Computed values

[r²SCAN+rVV10] rhodium sulfide Rh2S3 (Pbcn): energy of formation = -0.6 eV/atom; vs measured: formation enthalpy = -243 kJ/mol, or -0.504 eV/atom (orthorhombic, 298 K)
[LAK] thallium tantalum sulfide TlTaS3 (Pnma): energy of formation = -1.0 eV/atom
[BLYP] CoPS3 (C2/m) (remark: it relaxed far from the starting structure): energy of formation = -0.2 eV/atom
[BEEF-vdW, with its ensemble's spread] A15 Cr3Si: energy of formation = -0.3 eV/atom; vs measured: formation enthalpy = -33 kcal/mol (298 K)
[r²SCAN+D4] alpha-Bi2O3 (P21/c): energy of formation = -1.3 eV/atom; vs measured: formation enthalpy = -564 kJ/mol
[r²SCAN] Na6Si3OS8 (P21/c): energy of formation = -1.4 eV/atom
[B3LYP] double perovskite Ca2AlNbO6: energy of formation = -3.3 eV/atom
[PBE+D3] ilmenite-type NaBiO3: energy of formation = -1.2 eV/atom
[r²SCAN] tetragonal Mn2B (I4/mcm): energy of formation = -0.3 eV/atom; vs measured: formation enthalpy = -0.316 eV/atom (tetragonal, 298 K)
[RPA] Sc-Os compound ScOs2 (P6_3/mmc), structure relaxed at the r²SCAN level: energy of formation = -0.3 eV/atom
[r²SCAN] khatyrkite (CuAl2): energy of formation = -0.2 eV/atom; vs measured: formation enthalpy = -9.75 kcal/mol, or -0.141 eV/atom (298 K)
[LDA] NaTl-type LiIn: energy of formation = -0.3 eV/atom
[B3LYP] Y-Ag compound YAg2 (I4/mmm): energy of formation = -0.4 eV/atom; vs measured: formation enthalpy = -79.8 kJ/mol (high-temperature direct synthesis calorimetry)
[optB88-vdW] jadarite (NaLiHSiB3O8): energy of formation = -2.5 eV/atom
[BEEF-vdW, with its ensemble's spread] FeB-type YNi (Pnma): energy of formation = -0.5 eV/atom
[r²SCAN0] stannite Cu2CdSnSe4: energy of formation = -0.6 eV/atom
[BEEF-vdW, with its ensemble's spread] C15 GdFe2: energy of formation = -0.1 eV/atom; vs measured: formation enthalpy = -34.79 kJ/mol (298 K, solution calorimetry in molten Al)
[GGA-PBE] CsSmGeSe4 (P2_12_12_1): energy of formation = -1.2 eV/atom
[optB86b-vdW] KSb5S8 (Pc): energy of formation = -0.5 eV/atom
[r²SCAN-L] TiBr4 (Pa-3): energy of formation = -1.3 eV/atom; vs measured: formation enthalpy = -618 kJ/mol (298.15 K)
[LAK] cubic Hf3N4: energy of formation = -1.7 eV/atom
[GGA-PBEsol] Mn-Pd compound MnPd (Pm-3m): energy of formation = -0.2 eV/atom
[LDA] tetragonal BiOBr: energy of formation = -1.3 eV/atom; vs measured: formation enthalpy = -297 kJ/mol
[PET-OMat (a learned potential that was trained on PBE), at its own relaxed structure and not DFT's] half-Heusler TiPtSn: energy of formation = -0.8 eV/atom